compound	space group	system	experiment	method	remark	result
keatite (silica)	P4₃2₁2	P atom occupying a Si lattice site (site 1 of 2), 1/12 substitution	undoped SiO2 (phase not stated): band gap 9.0 eV (indirect)	HSE06	-	calculated maximum bandgap in the neighbourhood of the Fermi energy 7.229 eV; calculated HOMO-LUMO energy gap ΔEHL 0.000 eV
RuSeTe	P2₁/c	-	-	HSE06	-	calculated maximum bandgap in the neighbourhood of the Fermi energy 1.291 eV; calculated HOMO-LUMO energy gap ΔEHL 1.291 eV
CsZnAs	P-6m2	neutral Cs vacancy, 36-atom cell	-	HSE06	-	calculated maximum bandgap in the neighbourhood of the Fermi energy 1.117 eV; calculated HOMO-LUMO energy gap ΔEHL 0.000 eV
ordered Ga₀.₈Al₀.₂As₀.₂Sb₀.₈	Imm2	-	-	DD-RSH-CAM	-	calculated maximum bandgap in the neighbourhood of the Fermi energy 0.884 eV; calculated HOMO-LUMO energy gap ΔEHL 0.884 eV
GaAl₅P₆	P31m	neutral P monovacancy (site 1 of 3), 36 atoms/cell	-	r²SCAN	-	calculated maximum bandgap in the neighbourhood of the Fermi energy 1.194 eV; calculated HOMO-LUMO energy gap ΔEHL 0.000 eV
Ba₄GeTeI₂	P2/m	-	-	PBEsol+D3(BJ)	-	calculated maximum bandgap in the neighbourhood of the Fermi energy 0.379 eV; calculated HOMO-LUMO energy gap ΔEHL 0.379 eV
K2NiF4-type Ba₂ZrO₄	-	-	-	r²SCAN	-	calculated maximum bandgap in the neighbourhood of the Fermi energy 3.618 eV; calculated HOMO-LUMO energy gap ΔEHL 3.618 eV
BiS2	C2/m	I substituting for S (site 4 of 4), 1 in 24	BiS2 (monoclinic high-pressure phase, C2/m): band gap 1.1 eV (powder, UV-Vis-NIR spectroscopy)	LDA	doubtful	calculated maximum bandgap in the neighbourhood of the Fermi energy 0.336 eV
ordered In₀.₂₅Ga₀.₇₅P₀.₇₅As₀.₂₅	R3m	Se atom occupying an As lattice site, 1/4 substitution	-	rev-vdW-DF2	-	calculated maximum bandgap in the neighbourhood of the Fermi energy 0.508 eV; calculated HOMO-LUMO energy gap ΔEHL 0.000 eV
KTaS₅	P2₁/c	-	-	RS-DDH	-	calculated maximum bandgap in the neighbourhood of the Fermi energy 2.713 eV; calculated HOMO-LUMO energy gap ΔEHL 2.713 eV
Ba2OTe	P4/nmm	-	optical gap 2.93 eV (for light polarised perpendicular to c, at an unstated temperature, by optical absorption, on a thin flake of a single crystal)	DD-RSH-CAM	-	calculated maximum bandgap in the neighbourhood of the Fermi energy 3.111 eV; calculated HOMO-LUMO energy gap ΔEHL 3.111 eV
BaP₂O₄H₄	Ccce	neutral Cu interstitial, 44 atoms/cell	-	r2SCAN+rVV10	-	calculated maximum bandgap in the neighbourhood of the Fermi energy 2.011 eV; calculated HOMO-LUMO energy gap ΔEHL 0.848 eV
V5S8	C2/m	F substituting for S (site 2 of 3), 1 in 16	-	HSE06	doubtful: the cell isn't fully relaxed	calculated maximum bandgap in the neighbourhood of the Fermi energy 0.845 eV; calculated HOMO-LUMO energy gap ΔEHL 0.845 eV; net spin magnetization integrated over the cell 19 μ_B; largest on-site spin moment 1.938 μ_B
Cs₄TlCl₅	I4	-	-	r²SCAN	-	calculated maximum bandgap in the neighbourhood of the Fermi energy 4.673 eV; calculated HOMO-LUMO energy gap ΔEHL 4.673 eV
alpha-magnesium silver antimonide	-	Au atom occupying an Ag lattice site (9-fold site), 1/8 substitution	undoped MgAgSb (I-4c2): band gap 0.16 eV (estimate from experiment)	revM06	-	calculated maximum bandgap in the neighbourhood of the Fermi energy 1.570 eV; calculated HOMO-LUMO energy gap ΔEHL 1.570 eV
antimony trisulfide	-	neutral S on the Sb site (site 2 of 2) in a sheet, 30 atoms/cell	-	PBEsol	-	calculated maximum bandgap in the neighbourhood of the Fermi energy 0.404 eV; calculated HOMO-LUMO energy gap ΔEHL 0.000 eV
Hg₃Zn₃Se₂Te₄	Cm	neutral Se monovacancy (site 1 of 2), 36 atoms/cell	-	HSE06	-	calculated maximum bandgap in the neighbourhood of the Fermi energy 1.059 eV; calculated HOMO-LUMO energy gap ΔEHL 1.059 eV
silver dicyanamide	Pnma	Se atom occupying a C lattice site (site 2 of 2), 1/16 substitution	-	HSE06	doubtful	calculated maximum bandgap in the neighbourhood of the Fermi energy 2.163 eV
AgNCO	P2₁/m	-	-	PBEsol0	-	calculated maximum bandgap in the neighbourhood of the Fermi energy 5.022 eV; calculated HOMO-LUMO energy gap ΔEHL 5.022 eV
BaBi₂Al₂O₇	R32	-	-	B1WC	-	calculated maximum bandgap in the neighbourhood of the Fermi energy 4.624 eV; calculated HOMO-LUMO energy gap ΔEHL 4.624 eV
potassium tantalate	C2/m	Ge atom occupying a Ta lattice site, 1/6 substitution	undoped KTaO3 (perovskite, Pm-3m): band gap 3.5 eV (approximate)	SOGGA11-X	doubtful	calculated maximum bandgap in the neighbourhood of the Fermi energy 4.918 eV
wurtzite-derived Mg₂PN₃	-	Ag atom occupying a Mg lattice site, 1/16 substitution	undoped Mg2PN3 (Cmc21): band gap 5.0 eV (powder, diffuse reflectance)	PBEsol	doubtful: the moment doesn't fit the electron count, so bands are partly filled on this k-mesh	calculated maximum bandgap in the neighbourhood of the Fermi energy 2.852 eV; calculated HOMO-LUMO energy gap ΔEHL 0.000 eV
quadruple perovskite CaCu₃Mn₄O₁₂	Im3̄	neutral O monovacancy, 40 atoms/cell	-	HSE06	doubtful	calculated maximum bandgap in the neighbourhood of the Fermi energy 0.842 eV; calculated HOMO-LUMO energy gap ΔEHL 0.000 eV; net spin magnetization integrated over the cell 20 μ_B; largest on-site spin moment 3.442 μ_B
layered hexagonal MgMoN₂	-	W atom occupying a Mo lattice site, 1/8 substitution	-	HSE06	-	calculated maximum bandgap in the neighbourhood of the Fermi energy 1.214 eV; calculated HOMO-LUMO energy gap ΔEHL 1.214 eV
Sc₆ZnSnN₈	P4̄2m	-	-	vdW-DF-cx	-	calculated maximum bandgap in the neighbourhood of the Fermi energy 1.601 eV; calculated HOMO-LUMO energy gap ΔEHL 1.601 eV
w-aluminum nitride	-	Ir atom occupying an Al lattice site, 1/24 substitution	undoped AlN (2H, P63mc): band gap 6.2 eV (300 K)	GW (G₀W₀@r2SCAN)	-	calculated maximum bandgap in the neighbourhood of the Fermi energy 2.415 eV; calculated HOMO-LUMO energy gap ΔEHL 2.415 eV
In2GaN3	P31m	neutral In-on-Ga antisite, 36-atom cell	-	mBJ	-	calculated maximum bandgap in the neighbourhood of the Fermi energy 1.236 eV; calculated HOMO-LUMO energy gap ΔEHL 1.236 eV
ordered GaTe₀.₁₂₅Se₀.₆₂₅S₀.₂₅	P1	Cd atom occupying a Ga lattice site (site 6 of 8), 1/16 substitution	-	HSE12s	-	calculated maximum bandgap in the neighbourhood of the Fermi energy 0.920 eV; calculated HOMO-LUMO energy gap ΔEHL 0.000 eV
MnBiNbO₅	P1	-	-	HSE06	-	calculated maximum bandgap in the neighbourhood of the Fermi energy 3.884 eV; calculated HOMO-LUMO energy gap ΔEHL 3.884 eV; largest on-site spin moment 4.386 μ_B
Mg2C3	Pnnm	Sr substituting for Mg, 1 in 16	-	HSE06	-	calculated maximum bandgap in the neighbourhood of the Fermi energy 2.268 eV; calculated HOMO-LUMO energy gap ΔEHL 2.268 eV
YSc₄CuS₈	R3m	neutral S monovacancy (next to 4 Sc), 28 atoms/cell	-	HSE12	-	calculated maximum bandgap in the neighbourhood of the Fermi energy 1.358 eV; calculated HOMO-LUMO energy gap ΔEHL 1.011 eV
SnPtS2Te2	Pm	Se substituting for Te (next to 1 Pt and 2 Sn), 12.5% Se	-	PBEsol	-	calculated maximum bandgap in the neighbourhood of the Fermi energy 0.222 eV; calculated HOMO-LUMO energy gap ΔEHL 0.222 eV